In2O (indium oxide) [Pn-3m] by WC => D(E) averaged from about 0.2 eV below to about 0.2 eV above E_F 0.509 states/eV per atom
HfWCN [P3m1], [0001] axis strained uniaxially by +1.5% by DFT-PBEsol => unit cell dimension a 2.965 Å, c-axis length 5.857 Å, mass density 14.46 g/cc, avg. NN distance r_NN 2.211 Å, distance from tungsten to the closest atom in its first coordination shell 2.163 Å, maximum first-shell bond length around tungsten 2.192 Å
ordered Cd0.4Zn0.6Te [R3m] by DFT (LDA) => calculated band gap 0.84 eV; vs observed: Cd0.4Zn0.6Te (alloy, zincblende, F-43m): optical gap = 1.7 eV (film, direct, thermally evaporated, annealed at 400 C in Ar, UV-VIS-NIR spectroscopy)
ordered GaP0.5As0.25Sb0.25 [Pmm2], +1% biaxial strain parallel to (100) by r²SCAN0 => calculated band gap 1.79 eV
CsI (cesium iodide) [Fm-3m], -3% biaxial strain parallel to (001) by DFT-PBEsol (remark: without LO-TO splitting) => ω_max(Γ) 78 1/cm; vs observed: unstrained CsI (Pm-3m): highest zone-centre phonon = 63.7 cm⁻¹ (give or take 1.7)
ScIn3Ga2N6 [Cm] by PET-OMAD-S+D3(BJ) (machine-learned potential) => volume per atom 13.6 Å3/atom
AlB2-type NbB2 [P6/mmm], +1.2% biaxial strain in the (0001) plane by DFT-PBEsol => unit cell dimension a 3.133 Å, c-axis length 3.255 Å, mass density 6.872 g/cc, avg. NN distance r_NN 2.017 Å, distance from boron to the closest atom in its first coordination shell 1.809 Å, maximum first-shell bond length around boron 1.809 Å; vs observed: unstrained NbB2 (hexagonal, P6/mmm): a = 3.086 Å, density = 6.97 g/cm³
TiTaAl2 [I4/mmm] by RPBE => volume per atom 16.7 Å3/atom
ScNaF4 (scandium sodium fluoride) [R-3m] by SevenNet-0 (machine-learned potential) => volume per atom 12.7 Å3/atom; vs observed: ScNaF4 (P31): volume = 12.50 Å³/atom (293 K, diffraction)
FeNiBr4 (iron nickel bromide), two-dimensional crystal by DFT-PBE => D(E) averaged from about 0.2 eV below to about 0.2 eV above E_F 0.658 states/eV per atom, degree of spin polarisation around E_F -99.99 %, maximum local spin moment 3.514 μ_B
intermetallic TiWMoAl [F-43m] by DFT-PBE => ΔE_f -0.13 eV atom⁻¹
Sc2AlN3 (scandium aluminum nitride) [P-3m1], +2% strain along the [11-20] axis, no transverse cell relaxation by PET-MAD-S 1.6 (machine-learned potential) => E_strain 5.445 meV per atom, uniaxial stress (tension positive) 8.333 GPa
ordered Hf0.5Zr0.5Al3 [I4mm] by PET-OMat-S (machine-learned potential) => ΔE_f -0.43 eV atom⁻¹
RuPtGeSi [P2_1], -1.5% biaxial strain parallel to (010) by PET-OMat-S (machine-learned potential) => E_strain 3.888 meV per atom, avg. in-plane stress (+ = tension) -2.909 GPa
TiSnS4 (titanium tin sulfide) [P2/m] by DFT-PBE => D(E) averaged from about 0.4 eV below to about 0.4 eV above E_F 0.210 states/eV per atom
ordered Hg0.5Zn0.5S0.5Se0.5 [R3m], [0001] axis strained uniaxially by +1% by CHGNet 0.3.0 (machine-learned potential) => E_strain 0.358 meV per atom, uniaxial stress (tension positive) 0.384 GPa
intermetallic NbMoAl4 [F222], 5 GPa by DFT-PBE => unit cell dimension a 4.980 Å, lattice constant b 8.296 Å, c-axis length 9.043 Å, mass density 5.276 g/cc, avg. NN distance r_NN 2.671 Å, distance from molybdenum to the closest atom in its first coordination shell 2.671 Å
GaN (gallium nitride) [P-6m2] by DFT-r2SCAN => ΔE_f 0.34 eV atom⁻¹; vs observed: GaN (P63mc): formation enthalpy = -130 kJ/mol, or -0.67 eV per atom (a quantity whose measured values have been debated)
TaPtS4 (tantalum platinum sulfide) [P2/m] by r²SCAN+D3(BJ) => D(E) averaged from about 0.2 eV below to about 0.2 eV above E_F 0.543 states/eV per atom
MgHfTiO5 (magnesium hafnium titanium oxide) [Amm2], [001] axis strained uniaxially by -3.6% by DFT-PBEsol => unit cell dimension a 10.24 Å, lattice constant b 3.912 Å, c-axis length 9.621 Å, mass density 5.699 g/cc, avg. NN distance r_NN 1.939 Å, distance from hafnium to the closest atom in its first coordination shell 1.948 Å
KCuAgI3 (potassium copper silver iodide) [Pmm2] by DFT-PBE => hole effective mass m_h* harmonically averaged over directions 1.472 m_e
ordered Si0.5Sn0.5 [Pmma], -3.6% biaxial strain parallel to (100) by PET-MAD-S 1.6 (machine-learned potential) (remark: without LO-TO splitting) => ω_max(Γ) 422 1/cm
SrAl2HfO6 [R32], at 1.5 GPa by DFT-PBEsol => ΔV/V -0.791 %
ScGe2SbTe5 [P3m1], -0.8% biaxial strain parallel to (0001) by rVV10 => hole effective mass m_h* harmonically averaged over directions 0.159 m_e, E_strain 0.961 meV per atom, avg. in-plane stress (+ = tension) -0.643 GPa
SeS [P1], P1 order with 33% unlike pairs by optB86b-vdW (remark: doubtful: it includes the strain energy of another functional's geometry) => energy relative to the C2 ordering with 100% unlike pairs -14.73 meV per atom
GaAlO3 (gallium aluminum oxide) [R3c], -1.6% biaxial strain parallel to (0001) by MACE-MPA-0 (machine-learned potential) => volume per atom 9.1 Å3/atom
PbO (lead oxide), two-dimensional crystal by DFT-PBE => electron affinity 2.02 eV
ordered Ga1.5Al0.5O3 [R3], lattice parameters set to In3AlO6 values by DFT-PBE (remark: doubtful) => hole effective mass m_h* harmonically averaged over directions 2.276 m_e
InAl3O6 [Cm] by DFT (LDA) => CBM effective mass 0.33 m_e
Co6Cu [P-3m1] by PET-OMat-S (machine-learned potential) => ΔE_f 0.04 eV atom⁻¹
orthorhombic ZnGeN2, -1.2% biaxial strain parallel to (010) by HSE06@PBE => calculated band gap 3.11 eV; vs observed: unstrained ZnGeN2 (Pna21): band gap = 3.2 eV
CsLi2Cl3 (cesium lithium chloride) [Cmcm] by PET-MAD-S 1.6 (machine-learned potential) => wavenumber of the lowest-lying optical phonon at the Brillouin zone centre (negative if imaginary) 31.08 1/cm